{"formula": "KAg2YCl6", "sg": "R-3, rhombohedral", "xc": "r2SCAN meta-GGA", "volume [A^3/atom]": 30.0}
{"formula": "LaYMo2N6", "sg": "Pm, monoclinic", "xc": "DFT (PBEsol)", "volume [A^3/atom]": 15.8}
{"formula": "Co4AlSi3", "sg": "Im-3m, cubic", "xc": "r2SCAN+rVV10", "volume [A^3/atom]": 10.6}
{"formula": "MgSb2F8", "sg": "C2/m, monoclinic", "xc": "r2SCAN+D4+SOC", "volume [A^3/atom]": 14.1}
{"formula": "Cu2CdGeSTe3", "sg": "Cm, monoclinic", "xc": "SevenNet-0 (machine-learned potential)", "volume [A^3/atom]": 27.1}
{"formula": "GaSnIO6", "sg": "P312, trigonal", "xc": "r2SCAN meta-GGA", "volume [A^3/atom]": 13.5}
{"formula": "TaNb2AsSb2", "sg": "Imm2, orthorhombic", "xc": "HSE06 hybrid DFT", "volume [A^3/atom]": 19.7}
{"formula": "BaMgAg2Ga", "sg": "Imm2, orthorhombic", "xc": "DFT (PBEsol)", "volume [A^3/atom]": 23.8}
{"formula": "AlB2N3", "sg": "I-4m2, tetragonal", "case": "under biaxial strain of +0.75% in the (110) plane", "xc": "r2SCAN meta-GGA", "volume [A^3/atom]": 7.4}
{"formula": "CdBiP", "sg": "C2", "xc": "DFT (PBEsol)", "volume [A^3/atom]": 26.8}
{"formula": "NbAlN2", "sg": "P3m1", "xc": "DFT (PBEsol)", "volume [A^3/atom]": 11.9}
{"formula": "ordered NaBeAs0.25P0.75", "sg": "Imm2, orthorhombic", "xc": "PET-MAD-S 1.6 (machine-learned potential)", "volume [A^3/atom]": 17.5}
{"formula": "Cs2LiSbBr6", "sg": "Fm-3m", "xc": "SCAN", "volume [A^3/atom]": 33.9}
{"formula": "AuC4N3", "sg": "Ima2, orthorhombic", "xc": "HSE06+D3", "volume [A^3/atom]": 15.9}
{"formula": "wurtzite BeO", "xc": "rVV10", "volume [A^3/atom]": 7.0, "expt.": "volume = 6.90 Å³/atom (diffraction)"}
{"formula": "Sr4GeS5", "sg": "I4, tetragonal", "case": "external pressure of 1 GPa", "xc": "HSE06 hybrid DFT", "volume [A^3/atom]": 26.0}